Cu2Na [Fd-3m] | r²SCAN | bulk modulus: 70 GPa
rhombohedral GeSe | GGA-PBE | bulk modulus: 35 GPa; vs expt.: GeSe (Pnma): bulk modulus = 37.9 GPa
bcc Cr | GGA-PBE | bulk modulus: 260 GPa; vs expt.: bulk modulus = 162 GPa (bcc, single crystal, 300 K, adiabatic)
tausonite (O3SrTi) | GGA-PBE | bulk modulus: 171 GPa; vs expt.: bulk modulus = 174 GPa (cubic perovskite, adiabatic)
I3RbSr [Pnma] | PET-OMAD-S+D3(BJ) (machine-learned potential) (remark: doubtful: it relaxed to a cell whose proportions differ from the given one's by over 8%) | bulk modulus: 16 GPa
vacancy-ordered double perovskite Cl6HfRb2 | GGA-PBE | bulk modulus: 10 GPa
ordered Cd0.5Hg0.5Se0.5Te0.5 [P3m1] | Stillinger-Weber (force field) | bulk modulus: 47 GPa
HfWCN [P3m1] | SevenNet-l3i5 (machine-learned potential) | bulk modulus: 313 GPa
CInNZr [P4/mmm] | SevenNet-0 (machine-learned potential) | bulk modulus: 207 GPa
B2NP [P3m1] | GFN1-xTB (tight binding) | bulk modulus: 218 GPa
ordered Cd0.25Hg0.25Zn0.5S [Cm] | Stillinger-Weber (force field) | bulk modulus: 83 GPa
Ge3SSe2 [Immm] | DFT-LDA | bulk modulus: 72 GPa
Co2Pd2GeSi3 [Pm] | MACE-MPA-0 (machine-learned potential) | bulk modulus: 154 GPa
LaBi [Fm-3m] | PBE+D4 | bulk modulus: 53 GPa; vs expt.: bulk modulus = 52 GPa (rock salt (B1), powder, high-pressure synchrotron XRD)
rock-salt BeTe | r²SCAN | bulk modulus: 69 GPa; vs expt.: BeTe (F-43m): bulk modulus = 66.8 GPa
HfMn [Pm-3m] | AM05 (remark: doubtful: the cell isn't fully relaxed) | bulk modulus: 176 GPa
Hg4Se3Te [P3m1], on the lattice of Cd4Se3Te | r²SCAN | bulk modulus: 52 GPa
AlN3ScY [P3m1] | optB88-vdW | bulk modulus: 191 GPa
MnNi3Al2 [I4/mmm], I4/mmm order with 67% unlike pairs | MACE-MPA-0 (machine-learned potential) | bulk modulus: 157 GPa
NaPSn [P6_3mc] | r2SCAN+D3(BJ) | bulk modulus: 37 GPa
Al6Ca4O12S [I-43m] | GGA-PBE | bulk modulus: 89 GPa
ideal beta-cristobalite GeO2 | rigid-ion Morse (force field) | bulk modulus: 117 GPa; vs expt.: GeO2 (rutile, P42/mnm): bulk modulus = 257.6 GPa (ultrasonics)
Zr2Ni2GeSi3 [Pm] | SevenNet-l3i5 (machine-learned potential) (remark: doubtful: it relaxed to a cell whose proportions differ from the given one's by over 8%) | bulk modulus: 127 GPa
Mg [Fm-3m] | r²SCAN | bulk modulus: 39 GPa; vs expt.: Mg (P63/mmc): bulk modulus = 36 GPa (polycrystal, 293 K)
ordered Mg0.25Cd0.75 [Pm-3m] | PET-MAD-S 1.6 (machine-learned potential) | bulk modulus: 50 GPa; vs expt.: Mg0.25Cd0.75 (P63/mmc): bulk modulus = 40.1 GPa (Voigt average from measured stiffnesses)
ordered HgS0.75Se0.25 [P3m1] | Stillinger-Weber (force field) | bulk modulus: 64 GPa
MgO8Ta2Zr [Cm] | SevenNet-0+D3(BJ) (machine-learned potential) | bulk modulus: 97 GPa
C4Nb2TaTi [P2/m] | MACE-MPA-0 (machine-learned potential) | bulk modulus: 325 GPa
Ga3As2Bi [I-4m2] | DFT-LDA | bulk modulus: 62 GPa
3C-Ag | PBE+D3(BJ) | bulk modulus: 112 GPa; vs expt.: bulk modulus = 101 GPa
rock-salt OZn | rev-vdW-DF2 | bulk modulus: 174 GPa; vs expt.: bulk modulus = 202.5 GPa (powder, 300 K, high-pressure X-ray diffraction)
AgCu3Ni2Sn2 [R3m] | PET-OMat-S (machine-learned potential) | bulk modulus: 120 GPa